Computed values

formula  space group  system  method  result  measured
BAlN2  P3m1  -  PW91  calculated direct band gap 4.908 eV  -
Ti4Al3C6  P63/mmc  on the lattice of Zr4Al3C6  GGA-PBEsol  average distance from each atom to its closest neighbor 2.144 Å; average nearest-neighbor distance at the 6-coordinate Ti site 2.324 Å  -
CdHgS2  R3m  under biaxial strain of +2.4% in the (0001) plane  GGA-PBE  energy relative to the unstrained structure 8.093 meV atom⁻¹; half-trace of the in-plane stress tensor (compression negative) 2.105 GPa  -
Pt  Fm-3m  -  GGA-PBE  elastic constant C44 65.23 GPa; Voigt-Reuss-Hill Poisson ratio ν_VRH 0.396; polycrystalline longitudinal sound velocity 3.950 km/s; transverse sound velocity vt of the polycrystalline aggregate 1.637 km/s; Debye temperature (elastic) 220.6 K  C44 = 76.5 GPa (fcc), Poisson's ratio = 0.38 (fcc), longitudinal speed of sound = 4.15 km/s, transverse speed of sound = 1.67 km/s (polycrystal, 293 K), Debye temperature = 240 K (compiled low-temperature limit)
RhCuAl4  I422  +2% strain along the [001] axis, no transverse cell relaxation  PET-OMAD-S (machine-learned potential)  energy relative to the unstrained structure 3.079 meV atom⁻¹; uniaxial tensile stress (negative in compression) 3.174 GPa  -
Ti3VSi3Ge  Pm  +2% biaxial strain in the (010) plane, other dimensions held  GGA-PBEsol  average distance from each atom to its closest neighbor 2.573 Å; shortest center-to-vertex distance in the V coordination polyhedron 2.493 Å; maximum first-shell bond length around vanadium 3.233 Å  -
CaAgGaSb2  P3m1  under biaxial strain of +2% in the (0001) plane  GGA-PBE  average DOS within approximately ±0.2 eV of the Fermi level 0.285 states/eV per atom  -
L10 PtPd  P4/mmm  under biaxial strain of -0.75% in the (001) plane  r²SCAN  average DOS within approximately ±0.2 eV of the Fermi level 1.792 states/eV per atom; mean Fermi velocity ⟨vF⟩ 3.366 10⁵ m/s  -
Ga4TeSe3  P3m1  uniaxial [1-100] strain of -1.5%  PBE+D3(BJ)  cell length a 3.820 Å; length of lattice vector c 16.10 Å; density ρ 5.202 g/cm³; average distance from each atom to its closest neighbor 2.485 Å; shortest center-to-vertex distance in the Se coordination polyhedron 2.491 Å; maximum first-shell bond length around selenium 2.505 Å  -
TiMn2 Laves phase  -  (0001) biaxial strain, ε∥ = +2%, ε⊥ = 0  GGA-PBE  average distance from each atom to its closest neighbor 2.497 Å; shortest center-to-vertex distance in the Ti coordination polyhedron 2.786 Å; maximum first-shell bond length around titanium 2.951 Å  -
PdRh3  Pm-3m  -  r²SCAN  average DOS within approximately ±0.2 eV of the Fermi level 1.772 states/eV per atom  -
Bi2Sb4Se2Te7  C2/m  uniaxial [010] strain of +1.6%  PBE+D3(BJ)  average volume per atom 31.0 A^3/atom  -